Simulation summary

When CuSe3I (Pmna) is calculated with r²SCAN+rVV10, the calculated density is 5.33 g/cc, the decomposition energy ΔE_d (compound minus competing phases) is -2 meV/atom and the cohesion energy is 2.85 eV atom⁻¹.
We ran r2SCAN on monoclinic Ba₂ZnAsN (P2₁/m) and found that its optical dielectric constant calculated with r2SCAN is 8.22.
We ran r2SCAN on NaBe12S12Cl (R3) and found that its net spin moment is 0.00 μB per atom.
When PbZrO3 (Ima2) is calculated with PBEsol, the calculated min. direct gap is 2.72 eV.
When TlMoO2(PO4) (Fddd) is measured, the volume is 14.89 Å³/atom (diffraction). We ran r2SCAN on orthorhombic TlMoO₂(PO₄) (Fddd) and found that its mean atomic volume is 15.0 Å³ per atom.
We ran LDA on orthorhombic NdScTe₃ (Cmcm) and found that its calculated density is 6.68 g/cc and its DOS(E_F) is 0.09 per eV per atom.
When Ag2MgF4 (I4/mmm) is calculated with r2SCAN, the conduction-band effective mass is 0.50 mₑ.
When the (110) surface of YAuBi (F-43m) is calculated with r²SCAN+rVV10, the electron work function is 4.05 eV.
When rhombohedral ScInS₂ (R-3m) is calculated with r2SCAN, the E_f is -1.50 eV atom⁻¹.
When tetragonal YVO₄ (I4₁/amd) is calculated with r²SCAN+rVV10, the net spin moment is 0.00 μB per atom.
When orthorhombic CsAuSn₂ (Cmcm) is calculated with r2SCAN, the calculated density is 7.06 g/cc, the decomposition energy ΔE_d (compound minus competing phases) is -8 meV/atom, the cohesion energy is 3.00 eV atom⁻¹ and the DOS(E_F) is 0.19 per eV per atom.
When half-Heusler LiAuSb is calculated with r2SCAN, the mean atomic volume is 21.1 Å³ per atom.
When a surface of H₃CO–Si(O)(O)–Si–NH₂ dimers at a strain of +0.5% is calculated with PBE, the sum of the strain and steric energies is 0.70 eV per dimer.
When tetragonal CoMnFe₂N₄ (I-42m) is calculated with r2SCAN, the calculated E_gap is 0.00 eV.
When 3.2 nm HfO₂/1.4 nm SiO₂ stack with 4-fold coordinated fluorine next to yttrium in the HfO₂ is calculated with VASP (PBEsol, Makov-Payne), the log₁₀ of the V_th drift in mV is -0.773, the log₁₀ of the leakage current density through the gate stack in A/cm² is -4.05 and the random telegraph noise as log₁₀(RTN/µV) is 2.31.
We ran r2SCAN on tetragonal Ho₂Ni₂Bi₃Sb (P4mm) and found that its E_f is -0.57 eV atom⁻¹.